Simulation summary

formula & space group & system & method & remark & result & expt. \\
\hline
tetragonal SnVGe2 & P-4m2 & - & DFT (PBEsol) & - & density of states within about 0.2 eV of the Fermi energy 0.724 states/eV per atom; degree of spin polarisation around E_F 78.77 %; largest local magnetic moment (spin contribution) 0.954 Bohr magnetons & - \\
trigonal Hg4S2SeTe & P3m1 & - & PET-MAD-S 1.6 (machine-learned potential) & - & V/N 29 Å^3/atom & - \\
SCl6 & Im-3m & - & DFT-LDA & - & V/N 24 Å^3/atom & - \\
monoclinic NbHfGa6 & C2/m & - & DFT (PBEsol) & - & average distance from the Hf site to its 12 nearest neighbors 2.860 Å & - \\
rhombohedral CdZnSn2O6 & R3 & - & MACE-MPA-0 (machine-learned potential) & without LO-TO splitting & highest optical phonon frequency at Γ 585 1/cm & - \\
BaAuInAs2 & P3m1 & +1.5% uniaxial strain along [0001] & DFT (PBEsol) & - & V/N 27 Å^3/atom & - \\
Hf3Al3C5 & P63/mmc & +1% biaxial strain in the (0001) plane & revPBE & - & density of states within about 0.4 eV of the Fermi energy 0.085 states/eV per atom & - \\
rhombohedral SrAl2TiO6 & R32 & - & DFT (PBEsol) & - & orientationally averaged effective hole mass (harmonic average) 1.304 mₑ & - \\
KPS3 & C2/m & - & DFT (PBE) & - & average distance from the K site to its 4 nearest neighbors 3.374 Å & - \\
hexagonal Pd6Ge2Si & P-6 & +1.5% equibiaxial strain in (0001) & DFT (PBEsol) & - & V/N 15 Å^3/atom & - \\
PdCoB2 & Pmn21 & - & MS2 & - & density of states within about 0.2 eV of the Fermi energy 0.423 states/eV per atom & - \\
tetragonal WSiC2 & P-4m2 & - & DFT (PBEsol) & - & V/N 12 Å^3/atom & - \\
monoclinic SnPtSe4 & P2/m & - & PBE+D3(BJ) & - & mass per unit volume 7.754 g/cm³; mean nearest-neighbor separation 2.567 Å; unit-cell parameter a 5.356 Å; unit-cell edge length b 3.823 Å; c 6.588 Å; cell angle beta (conventional cell) 90.92 ° & - \\
tetragonal Fe5Rh4Ni & P4/m & - & MACE-MPA-0 (machine-learned potential) & - & B_0 192 GPa & - \\
trigonal In3Ga2AlAs6 & P3m1 & - & DFT (r2SCAN) & - & orientationally averaged effective hole mass (harmonic average) 0.107 mₑ; arithmetic mean of the Voigt and Reuss shear moduli 34.67 GPa; Hill-averaged Young's modulus 88.06 GPa; elastic modulus C11 112.7 GPa; elastic modulus C12 42.80 GPa & - \\
monoclinic W4S5Se3 & Pm & +1% equibiaxial strain in (001) & GW (G₀W₀@PBE) & - & computed bandgap energy 1.3 eV & - \\
rhombohedral Zn5S4Se & R3m & - & MACE-MPA-0 (machine-learned potential) & - & B_0 66 GPa & - \\
hexagonal Pd3Sn & P-6m2 & +1.2% equibiaxial strain in (0001) & DFT-LDA & - & unit-cell parameter a 3.040 Å; c 8.181 Å; mass per unit volume 11.11 g/cm³; mean nearest-neighbor separation 2.678 Å; min. Pd–1NN distance 2.660 Å; distance from Pd to its farthest first-shell neighbor 3.040 Å & - \\
Be5S4Se & I-4m2 & - & PET-OMAD-S (machine-learned potential) & - & B_0 89 GPa & - \\
Sn2Mo2N5F5 & Pm & +1.5% shear strain between [001] and [010] & DFT (PBEsol) & doubtful: the cells may differ in a second way, such as a distortion that only some of them made, so their differences needn't come from the stated change & mean nearest-neighbor separation 1.918 Å; min. Sn–1NN distance 1.946 Å; distance from Sn to its farthest first-shell neighbor 2.397 Å & - \\
monoclinic YSc2Ga3N6 & Cm & at the lattice parameters of YSc2In3N6 & DFT (PBE) & - & CBM effective mass 0.21 mₑ & - \\
hexagonal MgCuP & P-62m & - & DFT (PBE) & - & density of states within about 0.2 eV of the Fermi energy 0.032 states/eV per atom; arithmetic mean of the Voigt and Reuss shear moduli 46.95 GPa; Hill-averaged Young's modulus 120.8 GPa; elastic modulus C11 170.8 GPa; elastic modulus C12 60.76 GPa; elastic modulus C13 51.49 GPa & - \\
tetragonal In2NSb & P-4m2 & at 3 GPa & DFT (PBE) & - & V/N 24 Å^3/atom & - \\
cubic NiPt & Pm-3m & at 1.5 GPa & DFT (PBE) & - & computed bandgap energy 0.0 eV & Pt0.5Ni0.5 (alloy, disordered fcc, Fm-3m) at ambient pressure: band gap 0 eV (a metal, no gap) \\
zinc blende InAs & F-43m & uniaxial [111] strain of +1% & DFT (PBE) & without LO-TO splitting & highest optical phonon frequency at Γ 200 1/cm & unstrained InAs (F-43m): highest zone-centre phonon 215 cm⁻¹ (polycrystal, far-infrared reflectivity) \\
trigonal Hf2ZrSe6 & P-3m1 & -2% equibiaxial strain in (0001) & PBE+D3(BJ) & - & unit-cell parameter a 3.650 Å; c 18.32 Å; mass per unit volume 7.244 g/cm³; mean nearest-neighbor separation 2.660 Å; min. Se–1NN distance 2.657 Å; distance from Se to its farthest first-shell neighbor 2.668 Å & - \\
Ge2SbS2I3 & Cmcm & at 0.5 GPa & rev-vdW-DF2 & - & distance from I to its farthest first-shell neighbor 3.352 Å; volume change -1.826 % & - \\
monoclinic Pt2SSe2Te & Pm & -3.6% equibiaxial strain in (100) & DFT (PBE) & - & density of states within about 0.2 eV of the Fermi energy 0.243 states/eV per atom & - \\
orthorhombic SbBr4 & Cmmm & - & vdW-DF & - & V/N 37 Å^3/atom & - \\
monoclinic Pb2Ge2Se3Te3 & Cm & - & DFT-LDA & - & density of states within about 0.2 eV of the Fermi energy 0.500 states/eV per atom & - \\
In2GaAlN4 & I-4 & - & SevenNet-l3i5 (machine-learned potential) & - & V/N 13 Å^3/atom & - \\
orthorhombic YSc4N5 & Immm & -1% equibiaxial strain in (100) & DFT (PBE) & - & energy difference ΔE with respect to the unstrained lattice 3.475 meV atom⁻¹; mean in-plane stress (negative in compression) -4.454 GPa & - \\